- Ga4TeSe2S (No. 156), chlorine replacing sulfur (Cl_S), 1 in 4: r2SCAN+D3(BJ) lattice parameter a 3.828 Å, unit cell dimension c 16.02 Å, mean dopant-site bond length (CN = 3) 2.633 Å, volume change per atom 1.241 %
- Cs2NpBr6 (No. 225), chlorine replacing bromine (Cl_Br), 1 in 24: r²SCAN (remark: not the ground state) net μ_spin per cell 12 μB, maximum spin magnetic moment on a single atom 3.316 μB
- Mg2Au3Ag4 (100) surface (No. 12), 8.7 Å film: HLE17 work function 4.39 eV
- NiGe, thin (10-10)-oriented layer, about 10 Å thick, with Ru for the outermost Ni: GGA-PBEsol work function 4.49 eV
- Sr2Pt3AuGa4 (C222), Si substituting for Ga (site 2 of 3), 1 in 12: GGA-PBEsol substitutional energy -0.19 eV
- Mg6W3O14N (No. 1), far pair: HSE calculated widest band gap in the vicinity of the Fermi level 2.793 eV, calculated E_gap (HOMO-LUMO) 2.793 eV, net μ_spin per cell 2 μB, maximum spin magnetic moment on a single atom 0.681 μB
- SiS2, gallium replacing silicon (Ga_Si) in a sheet, 6.25% Ga: HSE (remark: doubtful) net μ_spin per cell 1 μB
- La2PtAs2 (10-10) surface (No. 194), 3.8 Å film: HSE IP 2.97 eV
- AgCuAu2Sn2 (001) surface (No. 71), 13.5 Å film: GGA-PBEsol work function 4.56 eV
- rhombohedral Bi (R-3m), Pb substituting for Bi, 1 in 32: PBEsol+SOC (remark: doubtful) electronic DOS in a window of about ±0.4 eV centered on the Fermi energy 0.299 states/eV per atom
- Mg8Bi (100) surface (No. 139), 9.7 Å film: GGA-PBEsol calculated band gap 0.00 eV
- breyite (CaSiO3), antimony replacing silicon (Sb_Si) (site 1 of 3), 1 in 6: HSE substitutional energy 7.05 eV
- Mn5BeTe6 (No. 8): PBEsol+DMFT (remark: not the ground state) largest paramagnetic-state d-shell local moment at long times 4.834 μB, maximum instantaneous local moment of a d shell 4.851 μB
- ZrSe2 (No. 186), 2D sheet, 1 layer: HSE06+D3 calculated lowest direct bandgap 1.906 eV, reciprocal of the direction-averaged inverse hole effective mass 0.194 m_0; vs experimental value: bulk ZrSe2 (P-3m1): smallest direct gap 1.61 eV
- HfTa3C4 (No. 65), neutral hafnium vacancy (V_Hf), 32-atom cell, from the pure elements: HSE (remark: doubtful: it includes the strain energy of another functional's geometry) formation enthalpy 5.58 eV
- Ti3W (No. 63): PBEsol+DMFT calculated band gap 0.00 eV
- Al2GeO5 (No. 63): GGA-PBEsol heat of formation -2.60 eV per atom
- LaGaSe2 (Pmn21): r2SCAN+D3(BJ) calculated widest band gap in the vicinity of the Fermi level 1.927 eV, calculated E_gap (HOMO-LUMO) 1.927 eV
- MgY2Ag, (110) film, about 10 Å thick, with Cu for the outermost Ag: rev-vdW-DF2 work function 3.65 eV
- Mg2CdS2Se (No. 36), antimony replacing magnesium (Sb_Mg), 1 in 12: r²SCAN substitutional energy 4.50 eV
- Co6Ga4SnGe3 (No. 5): GGA-PBEsol (remark: doubtful: it relaxed to a cell whose proportions differ from the given one's by over 8%) electronic DOS in a window of about ±0.4 eV centered on the Fermi energy 0.599 states/eV per atom, ΔH_mix relative to Co3Ga2Ge2 (Immm) and Co3Ga2Sn2 (Immm) 11.68 meV atom⁻¹
- SrCaTi2O6 (100) surface (No. 121), 10.8 Å film: HSE calculated band gap 4.03 eV
- V5Ir (010) surface (No. 65), 6.2 Å film: r2SCAN+SOC specific surface energy 3.39 J m-2
- Nb2Rh (I4/mcm), (100) surface, 6.2 Å film: HSE work function 3.68 eV
- Hf4ZrBN4 (No. 87): PET-MAD-S 1.6 (machine-learned potential) V/N 12.2 Å³/atom
- IrNiCuAlGa2 (I4mm): r²SCAN V/N 12.9 Å³/atom
- RhSeI (No. 11), 2D sheet, 1 layer: PBEsol+DMFT largest paramagnetic-state d-shell local moment at long times 0.000 μB, maximum instantaneous local moment of a d shell 1.159 μB
- AgInSn (11-20) surface (No. 160), 5.0 Å film: optB88-vdW (remark: doubtful) electronic DOS in a window of about ±0.2 eV centered on the Fermi energy 0.560 states/eV per atom
- Ta2VW3 (No. 123), neutral tungsten vacancy (Vac_W) (14-fold site), 24-atom cell: r2SCAN+rVV10 electronic DOS in a window of about ±0.4 eV centered on the Fermi energy 0.848 states/eV per atom
- Ta3Mn (No. 223), neutral manganese vacancy (V_Mn), 32-atom cell, Mn-rich: HSE (remark: doubtful: it includes the strain energy of another functional's geometry) formation enthalpy 1.05 eV
- Bi2S2Se (Immm): HISS calculated band gap 1.34 eV
- Ge4S2SeTe (No. 160), neutral antisite sulfur on the selenium sublattice (S_Se), 32-atom cell: HSE calculated widest band gap in the vicinity of the Fermi level 0.653 eV, calculated E_gap (HOMO-LUMO) 0.653 eV